First-principles data

| crystal | space group | case | functional | remark | atomic volume [Å³/atom] | experiment |
|---|---|---|---|---|---|---|
| orthorhombic Ba2Pt5Pd5 | Cmmm | - | DFT-PBEsol | - | 18.7 | - |
| monoclinic AlCl3 | C2/m | biaxially strained by -2.4% in the (001) plane | PBE+D3 | - | 21.7 | unstrained AlCl3 (C2/m): volume 22.09 Å³/atom (diffraction) |
| Pb2ZrGeO6 | Amm2 | -3.6% biaxial strain in the (100) plane | DFT-r2SCAN | - | 13.2 | - |
| ScY2AlO6 | R3 | - | DFT-PBEsol | - | 12.0 | - |
| trigonal GaAlN2 | P3m1 | - | DFT-PBE | - | 11.2 | - |
| 3R-WS2 | - | - | GFN1-xTB (tight binding) | - | 16.9 | volume 17.74 Å³/atom (diffraction) |
| orthorhombic TaNbMo2Al12 | Pmmm | - | DFT-PBEsol | - | 15.2 | - |
| L12 FeNi3 | Pm-3m | - | CHGNet 0.3.0 (machine-learned potential) | - | 10.9 | volume 11.14 Å³/atom (diffraction) |
| tetragonal Sr2TiNbO6 | P4/mmm | biaxially strained by -1% in the (001) plane | MACE-MPA-0 (machine-learned potential) | - | 12.8 | - |
| orthorhombic Zr2NiZnGe2 | Immm | biaxially strained by -2.4% in the (010) plane | DFT-PBEsol | - | 15.6 | - |
| monoclinic NiAl5 | C2/m | - | DFT-PBEsol | - | 14.6 | - |
| orthorhombic CaZrAs2Si2 | Imm2 | - | DFT-PBE | - | 20.8 | - |
| spinel CdAl2S4 | - | - | DFT-PBEsol | - | 19.2 | CdAl2S4 (I-4): volume 22.82 Å³/atom (diffraction) |
| Rh | Fm-3m | - | PET-OMAD-S (machine-learned potential) | - | 13.5 | volume 13.75 Å³/atom (diffraction) |
| rhombohedral Li5Sb | R32 | biaxially strained by +1.6% in the (0001) plane | PET-MAD-S 1.6 (machine-learned potential) | - | 18.7 | - |
| rhombohedral PbGe9 | R3m | - | SCAN | - | 24.6 | - |
| triclinic In2AlGaTe6 | P1 | - | DFT-PBEsol | - | 33.2 | - |
| monoclinic FeZnCr4O8 | Cm | - | PBE+U | - | 11.0 | - |
| monoclinic TaNbO5 | Pm | +2% [001] uniaxial strain | DFT (LDA) | - | 13.3 | - |
| trigonal Zn3SeTe2 | P-3m1 | - | PET-OMAD-S (machine-learned potential) | - | 21.2 | - |
| RuFe2Pd | P4/mmm | at 4 GPa | MACE-MPA-0 (machine-learned potential) | - | 13.4 | - |
| trigonal W3MoS6Se2 | P3m1 | -1.5% [11-20] uniaxial strain | MACE-MPA-0+D3(BJ) (machine-learned potential) | - | 18.3 | - |
| InTe | Fm-3m | - | PBE+D3(BJ) | - | 29.5 | volume 29.22 Å³/atom (diffraction) |
| WZ InAs | - | - | DFT-PBE | - | 29.4 | InAs (F-43m): volume 27.79 Å³/atom (diffraction) |
| orthorhombic HfZr2NbO8 | Pmm2 | - | SevenNet-l3i5 (machine-learned potential) | - | 11.5 | - |
| cubic Cu | Fm-3m | - | DFT-PBE | doubtful | 11.9 | volume 11.81 Å³/atom (diffraction) |
| Cu2AlGaO4 | P-3m1 | - | DFT-PBEsol | - | 10.4 | - |
| double perovskite Sr2NiWO6 | I4/m | under 10 GPa | PET-OMat-S (machine-learned potential) | - | 12.0 | Sr2NiWO6 (I4/m) at ambient pressure: volume 12.22 Å³/atom (diffraction) |
| trigonal Ga2NAs | P3m1 | under 5 GPa | DFT-PBEsol | - | 15.9 | - |
| trigonal InVC2 | P3m1 | P3m1 ordered phase, 20% dissimilar pairs | SevenNet-l3i5 (machine-learned potential) | - | 13.7 | - |
| monoclinic Pb2Sn2SeSTe2 | Pm | biaxially strained by -0.5% in the (001) plane | PET-OMAD-S (machine-learned potential) | - | 28.9 | - |
| rhombohedral AgInTe2 | R3m | - | vdW-DF-cx | - | 33.7 | AgInTe2 (I-42d): volume 33.02 Å³/atom (diffraction) |